First-principles data

La2NiO6Si (P4/mmm), under 6 GPa pressure | MACE-MPA-0 (machine-learned potential) (remark: not the ground state) | volume 11 A^3/atom
BiSbSe2Te, two-dimensional structure | GGA-PBE (remark: doubtful) | IP 5.7 eV
TiSeTe, sheet | PW91 (remark: doubtful) | IP 5.3 eV
Cl6Cs2LiY (I4/mmm) | r²SCAN | volume 29 A^3/atom; vs lab value: Cl6Cs2LiY (Fm-3m): volume = 28.82 Å³/atom (diffraction)
face-centered cubic Pb | r²SCAN | volume 31 A^3/atom; vs lab value: volume = 30.32 Å³/atom (diffraction)
As8Te9 (R-3m) | PBE+D3(BJ) | volume 26 A^3/atom
GeN2Zn (P2_1/c), uniaxial [100] strain of +2%, laterally clamped | LDA | strain energy 3.669 meV/atom | uniaxial tensile stress (negative in compression) 5.049 GPa
VHfTaC3 (P-3m1) | PET-OMat-S (machine-learned potential) | Hill shear modulus 185.4 GPa | polycrystalline Young's modulus (Hill) 452.4 GPa | elastic modulus C11 505.6 GPa | elastic modulus C12 147.2 GPa | elastic modulus C13 159.3 GPa | elastic modulus C33 481.9 GPa
rock-salt InSb (Fm-3m), -0.5% uniaxial strain along [111] | PET-MAD-S 1.6 (machine-learned potential) | volume 28 A^3/atom; vs lab value: unstrained InSb (F-43m): volume = 33.98 Å³/atom (diffraction)
CoCu3 (Cmmm), biaxially strained by +3% in the (001) plane | PET-OMat-S (machine-learned potential) | strain energy 17.54 meV/atom | average in-plane stress (tensile positive) 7.776 GPa
BrCl3Cu4 (P3m1) | GFN1-xTB (tight binding) | mh* (harmonic average over directions) 3.293 m_0 | Hill shear modulus 12.16 GPa | polycrystalline Young's modulus (Hill) 34.07 GPa | elastic modulus C11 73.35 GPa | elastic modulus C12 49.27 GPa
Ca4O6Pd (R-3c) | GGA-PBE (remark: doubtful) | mh* (harmonic average over directions) 1.965 m_0
Bi3SbSe6, sheet, +2% uniaxial strain in its plane, at right angles to a shortest lattice vector, other dimensions held | GGA-PBEsol | strain energy 2.277 meV/atom | uniaxial membrane stress (negative in compression) 1.289 N/m
C2PbSi (I-42d), constrained to the SnSiC2 lattice | GGA-PBE | average nearest-neighbor distance 1.965 Å | Pb-site bond length averaged over the 4 nearest neighbours 2.250 Å
MnSe2O6 (P21/c), +1.5% uniaxial strain along [001] | r²SCAN (remark: doubtful) | mh* (harmonic average over directions) 3.073 m_0
MoN2W (Pmc2_1), biaxially strained by +3% in the (100) plane | r²SCAN | electronic DOS in a window of about ±0.2 eV centered on the Fermi energy 0.412 states/eV per atom | strain energy 42.82 meV/atom | average in-plane stress (tensile positive) 21.44 GPa
Co3GaInO6 (Cm) | PBE+U | total magnetic moment per atom 0.0 μB/atom
GaP (R-3m) | r²SCAN (remark: without LO-TO splitting) | ω_max(Γ) 466 cm⁻¹; vs lab value: GaP (F-43m): highest zone-centre phonon = 364.2 cm⁻¹ (far-infrared ellipsometry)
B2Ni7Y3 (P6_3/mmc) | GGA-PBE | formation energy from the elements -0.5 eV atom⁻¹
Co9NbTa2 (P-3m1), under uniaxial strain of +3% in the [11-20] direction | GGA-PBEsol | volume 12 A^3/atom
CdZnTe2 (Cm), -3% biaxial strain in the (001) plane | MACE-MPA-0+D3(BJ) (machine-learned potential) | strain energy 10.82 meV/atom | average in-plane stress (tensile positive) -1.859 GPa
CdMgSSe (P3m1) | GGA-PBEsol | crystal density 4.072 g/cc | average nearest-neighbor distance 2.520 Å | lattice parameter a 4.158 Å | c 6.746 Å | Mg-site bond length averaged over the 4 nearest neighbours 2.512 Å
MgPbS2 (Pmmn) | PBE+D3(BJ) | electron effective mass m* 0.28 m_0
HfPtSe4 (P2/m), under 2 GPa pressure | PBE+D3(BJ) | lattice parameter a 5.715 Å | b-axis length 3.722 Å | c 6.025 Å | crystal density 8.944 g/cc | average nearest-neighbor distance 2.569 Å | minimum first-shell distance around Pt 2.536 Å
HfSi4Zr3 (Pm) | GGA-PBEsol | formation energy from the elements -1.0 eV atom⁻¹
GaInN2 (P4/mmm) | GGA-PBEsol | bulk modulus K 193 GPa
AlN (Fm-3m) | GGA-PBEsol | bulk modulus K 263 GPa; vs lab value: bulk modulus = 221 GPa (rocksalt)
HfSe4Zr (P4/mmm) | r²SCAN (remark: doubtful: it includes the strain energy of another functional's geometry) | formation energy from the elements -1.2 eV atom⁻¹
SSeW, two-dimensional structure, uniaxial strain of +2% in the sheet plane, transverse to the shortest primitive vector | PBE0@PBE | electron affinity (EA) 3.2 eV
AuNi2TiZn2 (P4mm) | GGA-PBE | lattice parameter a 2.956 Å | c 9.531 Å | crystal density 9.829 g/cc | average nearest-neighbor distance 2.570 Å | minimum first-shell distance around Ti 2.569 Å | maximum first-shell bond length around titanium 2.956 Å
TiTaSi2 (P4/mmm) | LDA | formation energy from the elements -0.3 eV atom⁻¹
CsCl-type CuZr, uniaxial [110] strain of +1%, laterally clamped | EAM (force field) | strain energy 1.073 meV/atom | uniaxial tensile stress (negative in compression) 2.023 GPa